CaFeO2 (P-421m): theory against experiment

Néel temperature
- calculated, r²SCAN linear response, Monte Carlo: 402 K
- calculated, r2SCAN meta-GGA: 402 K
- expt.: 420 K